Formula & Symmetry & System & Method & Remark & Result & expt. \\
\hline
2H-tungsten diselenide & - & - & LDA & - & calculated widest gap near the Fermi level 0.815 eV; calculated gap between filled and empty levels 0.815 eV & band gap = 1.2 eV (n-type) \\
Al1 Li1 O6 Sn2 & R3 & - & PBE & - & calculated widest gap near the Fermi level 2.595 eV; calculated gap between filled and empty levels 2.595 eV & - \\
Ge1 O4 Ti1 & Cmmm & (0 1 0) surface plane, 13.0 Å thick layer & r²SCAN & - & surface energy 1.07 J/m² & - \\
Ba2ZrTiO6 & Fm-3m & - & PBEsol & - & mean electronic relative permittivity 5.681; long-wavelength refractive index (mean over directions) 2.384; birefringence (extraordinary less ordinary index) 0.000 & - \\
Bi1 Ga1 S3 & - & atomically thin sheet & MACE-MPA-0 (machine-learned potential) & - & formation energy -0.42 eV per atom & - \\
TiNbGe4 & F222 & - & MACE-MPA-0 (machine-learned potential) & without LO-TO splitting & highest zone-center phonon frequency 278 cm⁻¹ & - \\
magnesium silicon arsenide (MgSiAs₂) & Pna2₁ & (0 1 0) surface plane, 12.6 Å thick layer & PET-OMAD-S (machine-learned potential) & - & surface energy 0.59 J/m² & - \\
NaCl-type lithium bromide & - & (0 0 1) surface plane, 8.3 Å thick layer & WC & doubtful: it includes the strain energy of another functional's geometry & surface energy 0.15 J/m² & - \\
lithium cuprate (Li₂CuO₂) & Immm & - & SevenNet-l3i5 (machine-learned potential) & - & volume 10.1 Å³ per atom & volume = 9.62 Å³/atom (diffraction) \\
Bi1 Sb1 Sn1 Te4 & R3m & atomically thin sheet, 2L & HSE06 & doubtful & ionization potential 5.04 eV & - \\
AlB2-type manganese diboride & - & iron replacing manganese (Fe_Mn), on 1 of 8 sublattice sites & PBE & - & density of states within about 0.4 eV of the Fermi level 0.298 states/eV per atom; spin polarisation near the Fermi level 13.55 %; net spin moment of the cell 0.736 μB; largest spin moment on one atom 2.358 μB & - \\
InSbSeTe2 & Imm2 & - & PET-OMAD-S (machine-learned potential) & - & formation energy -0.16 eV per atom & - \\
Al1 B3 N3 P1 & Cm & (0 1 0) surface plane, 4.2 Å thick layer & PBEsol & - & calculated band gap 0.68 eV & - \\
BN & Fmm2 & sheet, 3 layers & r²SCAN+rVV10 & - & ionization potential 5.94 eV & - \\
Al1 In1 N4 Sc2 & Cmmm & - & HSE06 & doubtful: it includes the strain energy of another functional's geometry & energy of mixing from Sc3InN4 and Al3InN4 in the Cmmm structure 47.84 meV/atom & - \\
Al5PAs3Sb & Cm & neutral As vacancy (site 3 of 3), 30-atom cell & PBE+D3(BJ) & doubtful & net spin moment of the cell 0.000 μB; largest spin moment on one atom 0.000 μB & - \\
Se1 Te2 Zn3 & P3m1 & (112̄0) surface plane, 6.4 Å thick layer & RPBE+D3 & - & electron affinity 3.43 eV & - \\
C3 Nb4 Ta2 & Cm & - & RPBE & - & density of states within about 0.4 eV of the Fermi level 0.419 states/eV per atom & - \\
Na12Au2CuAgO8 & Amm2 & - & r²SCAN & - & volume 17.5 Å³ per atom & - \\
tetragonal tungsten disilicide & I4/mmm & (0 0 1) surface plane, 11.7 Å thick layer & PBE & - & density of states within about 0.2 eV of the Fermi level 0.501 states/eV per atom & - \\
Ca1 Cu2 O2 & I4₁/amd & - & TPSS & - & hole mass (harmonic mean over directions) 0.569 m_e & - \\
ordered In₀.₂₅Al₀.₇₅P & P3m1 & neutral indium vacancy (V_In), 32-atom supercell & PBE & doubtful: the moment doesn't fit the electron count, so bands are partly filled on this k-mesh & net spin moment of the cell 1.113 μB; largest spin moment on one atom 0.288 μB & - \\
Mo5 W1 & P2/m & (1 0 0) surface plane, 5.4 Å thick layer & LDA & - & calculated band gap 0.00 eV & - \\
SrEuMg4Sb4 & P2/m & Ge substituting for Sb (site 1 of 2), 12.5% Ge & PBEsol & doubtful & net spin moment of the cell 13.22 μB; largest spin moment on one atom 6.720 μB & - \\